Simulation summary

compound	space group	case	method	remark	result	experimental value
WO3	Pm-3m	+3% biaxial strain in the (001) plane	PBEsol	without LO-TO splitting	highest optical phonon frequency at Γ 571 cm^-1	-
wurtzite ZnO	P63mc	-	PBEsol	-	mean atomic volume 11.9 Å3/atom	volume 11.80 Å³/atom (diffraction)
tetragonal ordered PbS₀.₂Te₀.₈	I4/mmm	(001)-plane biaxial strain: +1%	GFN1-xTB (tight binding)	-	total energy per atom referenced to zero strain 4.516 meV atom⁻¹; avg. in-plane stress (+ = tension) 2.498 GPa	-
SrPbTi2O6	P4/mmm	at 6 GPa	r2SCAN	doubtful	mh* (harmonic average over directions) 0.861 m_e	-
tetragonal YPd₃Ge	P4mm	(001)-plane biaxial strain: +3%	PBEsol	-	N(E) within ~0.2 eV of EF 0.558 states/eV per atom; total energy per atom referenced to zero strain 12.10 meV atom⁻¹; avg. in-plane stress (+ = tension) 3.300 GPa	-
tetragonal CuInGeS₄	I4̄	(001)-plane biaxial strain: -2.4%	CHGNet 0.3.0 (machine-learned potential)	-	mean atomic volume 22.6 Å3/atom	-
rhombohedral Os₂AuZn₄Ga	R3̄m	-	PBE	-	ρ 12.88 g/cm³; mean NN distance 2.638 angstrom; lattice parameter along the a axis 4.357 angstrom; average nearest-neighbor distance at the 8-coordinate Au site 2.660 angstrom	-
trigonal HfSnS₂Se₂	P3m1	-	PBE	doubtful: it includes the strain energy of another functional's geometry	formation energy from the elements -0.89 eV/atom	-